DFT results

PbSnGeSiO$_{8}$ (space group #47) was studied in MACE-MPA-0 (machine-learned potential), where its shear modulus (VRH average) equals 83.33 GPa, its Hill Young's modulus E$_{H}$ equals 216.5 GPa, its Γ-point frequency of the computational cell's topmost phonon branch equals 773.3 cm^-1, its ν$_{H}$ equals 0.299, its v$_{L}$ (polycrystal) equals 6.559 km/s and its aggregate shear-wave velocity V$_{S}$ equals 3.512 km/s.
Within r2SCAN+rVV10, ScYN$_{2}$ (space group #123) is found to have a shear modulus (VRH average) of 144.4 GPa, a Hill Young's modulus E$_{H}$ of 345.3 GPa, a mixing energy relative to ScN and YN in the Fm-3m structure of 92.40 meV/atom, a ν$_{H}$ of 0.196, a v$_{L}$ (polycrystal) of 8.623 km/s and an aggregate shear-wave velocity V$_{S}$ of 5.304 km/s.
PdCo$_{2}$Fe$_{3}$ (space group #65) was studied in MACE-MPA-0 (machine-learned potential) (remark: doubtful: it relaxed to a cell whose proportions differ from the given one's by over 8%), where its shear modulus (VRH average) equals 72.58 GPa, its Hill Young's modulus E$_{H}$ equals 193.4 GPa, its ν$_{H}$ equals 0.333, its v$_{L}$ (polycrystal) equals 5.775 km/s, its aggregate shear-wave velocity V$_{S}$ equals 2.893 km/s and its Debye temperature Θ$_{D}$ from the average sound velocity equals 416.2 K.
Within PBE, YInScAlN4 (space group Cm) is found to have a shear modulus (VRH average) of 44.30 GPa, a Hill Young's modulus E$_{H}$ of 119.4 GPa, a Γ-point frequency of the computational cell's topmost phonon branch of 633.2 cm^-1, a ν$_{H}$ of 0.348, a v$_{L}$ (polycrystal) of 6.381 km/s and an aggregate shear-wave velocity V$_{S}$ of 3.082 km/s.
Ga$_{2}$In$_{2}$AsPSb$_{2}$ (space group #8) was studied in PET-MAD-S 1.6 (machine-learned potential), where its shear modulus (VRH average) equals 26.97 GPa, its Hill Young's modulus E$_{H}$ equals 69.04 GPa, its Γ-point frequency of the computational cell's topmost phonon branch equals 306.4 cm^-1, its mixing energy relative to InGaAsSb and InGaPSb in the Cm structure equals 9.056 meV/atom, its ν$_{H}$ equals 0.280 and its empirical Vickers hardness estimate equals 4.073 GPa.
Within PET-OMat-S (machine-learned potential), GaInAlTe$_{2}$S$_{2}$ (space group #6) is found to have a shear modulus (VRH average) of 9.00 GPa, a Hill Young's modulus E$_{H}$ of 23.84 GPa, a Γ-point frequency of the computational cell's topmost phonon branch of 339.9 cm^-1, a ν$_{H}$ of 0.324, a v$_{L}$ (polycrystal) of 2.786 km/s and an aggregate shear-wave velocity V$_{S}$ of 1.420 km/s.
Ti$_{2}$N$_{2}$ClBr (space group #160) was studied in PET-OMat-S+D3(BJ) (machine-learned potential), where its shear modulus (VRH average) equals 16.57 GPa, its Hill Young's modulus E$_{H}$ equals 44.99 GPa, its elastic constant C$_{11}$ equals 163.1 GPa, its elastic constant C$_{12}$ equals 69.11 GPa, its elastic constant C$_{13}$ equals 16.14 GPa and its elastic constant C$_{33}$ equals 49.60 GPa.
Within PET-OMat-S (machine-learned potential), Sc$_{4}$Y$_{3}$N$_{7}$ (space group #160) is found to have a shear modulus (VRH average) of 130.0 GPa, a Hill Young's modulus E$_{H}$ of 312.1 GPa, an elastic constant C$_{11}$ of 346.4 GPa, an elastic constant C$_{12}$ of 92.90 GPa, an elastic constant C$_{13}$ of 79.65 GPa and an elastic constant C$_{33}$ of 363.8 GPa.
Within PET-OMAD-S (machine-learned potential), MoGeSi (space group I4mm) is found to have a shear modulus (VRH average) of 141.8 GPa, a Hill Young's modulus E$_{H}$ of 339.2 GPa, an elastic constant C$_{11}$ of 338.9 GPa, an elastic constant C$_{12}$ of 109.5 GPa, an elastic constant C$_{13}$ of 91.73 GPa and an elastic constant C$_{33}$ of 412.1 GPa.
Si was studied in PBE, where its shear modulus (VRH average) equals 62.30 GPa, its Hill Young's modulus E$_{H}$ equals 151.5 GPa, its elastic constant C$_{11}$ equals 152.8 GPa, its elastic constant C$_{12}$ equals 56.72 GPa and its elastic constant C$_{44}$ equals 74.14 GPa. Experimentally, it has a shear modulus of 66.5 GPa, a Young's modulus of 169 GPa (single crystal, bulk crystal), a C11 of 167.4 GPa (single crystal, 298 K), a C12 of 63.9 GPa (cubic, single crystal, 298 K) and a C44 of 80.36 GPa.
Within PBEsol, zinc-blende CdSe (space group F-43m) is found to have a shear modulus (VRH average) of 15.61 GPa, a Hill Young's modulus E$_{H}$ of 42.62 GPa, an elastic constant C$_{11}$ of 64.55 GPa, an elastic constant C$_{12}$ of 46.59 GPa, an elastic constant C$_{44}$ of 22.61 GPa and a ν$_{H}$ of 0.365. In experiments on CdSe (F-43m), the Young's modulus is 53 GPa (film, on GaSb (211)B substrate, nanoindentation). In experiments on CdSe (P63mc), the shear modulus is 15 GPa (polycrystal, 298 K) and the Poisson's ratio is 0.37.
Within MACE-MPA-0 (machine-learned potential), Ga$_{5}$N$_{2}$Sb$_{2}$As (space group #5) is found to have a shear modulus (VRH average) of 25.15 GPa, a Hill Young's modulus E$_{H}$ of 65.95 GPa, a Γ-point frequency of the computational cell's topmost phonon branch of 384.0 cm^-1, a mixing energy relative to Ga$_{5}$N$_{2}$As$_{3}$ and Ga$_{5}$N$_{2}$Sb$_{3}$ in the C2 structure of 9.533 meV/atom, a ν$_{H}$ of 0.311 and a v$_{L}$ (polycrystal) of 3.991 km/s.
Within PET-OMAD-S (machine-learned potential), ordered In0.5Ga0.25Al0.25P (space group Cm) is found to have a shear modulus (VRH average) of 35.08 GPa, a Hill Young's modulus E$_{H}$ of 90.56 GPa, a ν$_{H}$ of 0.291, an empirical Vickers hardness estimate of 5.297 GPa, a v$_{L}$ (polycrystal) of 5.374 km/s and an aggregate shear-wave velocity V$_{S}$ of 2.918 km/s.
Within PET-OMAD-S (machine-learned potential), W$_{3}$GeSi$_{5}$ (space group #42) is found to have a shear modulus (VRH average) of 163.9 GPa and a Hill Young's modulus E$_{H}$ of 390.4 GPa.
Ca4Sb2Se (space group P-6m2) was studied in PET-OMat-S (machine-learned potential), where its shear modulus (VRH average) equals 9.27 GPa, its Hill Young's modulus E$_{H}$ equals 25.39 GPa, its elastic constant C$_{11}$ equals 49.64 GPa, its elastic constant C$_{12}$ equals 33.91 GPa, its elastic constant C$_{13}$ equals 19.32 GPa and its elastic constant C$_{33}$ equals 50.08 GPa.
Within MACE-MPA-0 (machine-learned potential), TiZrGe$_{2}$Si$_{2}$ (space group #3) is found to have a shear modulus (VRH average) of 83.06 GPa, a Hill Young's modulus E$_{H}$ of 205.2 GPa and a ν$_{H}$ of 0.235.